compound & symmetry & system & functional & remark & result & expt. \\
\hline
Mg2Lu2O5 & P63/mmc & - & RS-DDH & - & computed band gap 5.23 eV & - \\
RuS$_4$Sr$_2$ & I4/mmm, no. 139 & at 1 GPa & WC & - & density of states within about 0.2 eV of the Fermi level 0.698 states/eV per atom & - \\
CaIrPb2 & Cmcm & -1% biaxial strain in the (001) plane & DFT-r2SCAN & - & volume 24.1 Å³/atom & - \\
Cd$_3$Hg$_3$S$_2$Te$_4$ & Pm, no. 6 & - & Stillinger-Weber (force field) & - & shear modulus (Hill average) 19.89 GPa; Young's modulus (Hill average) 52.43 GPa; Poisson's ratio (Hill average) 0.318; longitudinal speed of sound in a polycrystal 3.302 km/s; transverse speed of sound in a polycrystal 1.705 km/s; elastic Debye temperature 181.7 K & - \\
C$_8$MoSi$_5$W$_2$ & R3m, no. 160 & - & BEEF-vdW & doubtful: it includes the strain energy of another functional's geometry & formation energy 0.14 eV/atom & - \\
Ca$_3$Ni$_8$Sn & R3m, no. 160 & at 5 GPa & SOGGA & - & density of states within about 0.4 eV of the Fermi level 0.781 states/eV per atom & - \\
RhTi$_2$ & I4/mmm, no. 139 & at 2.5 GPa & DFT-HSE06 & - & density of states within about 0.2 eV of the Fermi level 0.315 states/eV per atom; mean Fermi velocity 5.689 10⁵ m/s & - \\
rosiaite-type NiO$_6$Sb$_2$ & - & - & revTPSS & - & computed band gap 1.31 eV & NiO6Sb2 (tetragonal trirutile, P42/mnm): band gap 3.2 eV (powder, nanostructure, UV-vis absorption) \\
Co$_6$NiPt & C2/m, no. 12 & ε_[100] = +1.2%, uniaxial & EAM (force field) & - & volume 11.5 Å³/atom & - \\
AsBrTe & C2/m, no. 12 & at the lattice parameters of TeAsI & r²SCAN+D3(BJ) & - & hole mass (harmonic mean over directions) 0.954 m_e & - \\
Mn2Fe5Co & P3m1 & - & DFT-PBEsol & - & volume 9.9 Å³/atom & - \\
PdTe & Fm-3m & - & DFT-r2SCAN & - & formation energy -0.29 eV/atom & PdTe (P63/mmc): formation enthalpy -9 kcal/mol (298 K) \\
Mo$_2$S$_4$Te$_2$V & P3m1, no. 156 & - & r²SCAN+D3(BJ) & - & volume 20.6 Å³/atom & - \\
CrPt$_6$V & P4/mmm, no. 123 & +1.5% (001) biaxial strain, out-of-plane dimension fixed & DFT-HSE06 & - & computed band gap 0.00 eV & - \\
C$_3$In$_3$Lu & P6$_3$/mmc, no. 194 & - & DFT-HSE06 & - & formation energy 0.46 eV/atom & - \\
Cu$_4$P$_3$S$_4$ & P$\bar{1}$, no. 2 & at the lattice parameters of Cu$_4$P$_3$Se$_4$ & DFT-r2SCAN & - & mean electron effective mass 0.54 m_e & - \\
CoIr$_4$Ru$_3$ & Amm2, no. 38 & ε_[100] = +3%, uniaxial & DFT-r2SCAN & - & volume 13.7 Å³/atom & - \\
CoNiAs & Pnma & - & DFT-HSE06 & doubtful: it includes the strain energy of another functional's geometry & energy relative to the P-62m structure -54.92 meV/atom & - \\
chalcopyrite AgInS$_2$ & - & +0.75% isotropic strain within the (001) plane & DFT-r2SCAN & - & energy relative to the unstrained cell 0.346 meV/atom; mean in-plane stress, positive in tension 0.309 GPa & - \\
Co$_2$Fe$_5$Pd & Imm2, no. 44 & - & SevenNet-0 (machine-learned potential) & - & volume 11.8 Å³/atom & - \\
CoCr$_3$ & Pm$\bar{3}$n, no. 223 & - & OFR2 & - & net magnetic moment 0.49 μB/atom & - \\
Ba$_2$CoCrO$_5$ & Ima2, no. 46 & - & PBE+U & - & volume 16.2 Å³/atom & - \\
C$_2$H$_8$N$_2$ & P2$_1$/c, no. 14 & - & r²SCAN+D3(BJ) & - & mean electron effective mass 0.62 m_e & - \\
GeIn$_4$P$_2$Te & I$\bar{4}$2m, no. 121 & - & DFT-HSE06 & - & volume 29.0 Å³/atom & - \\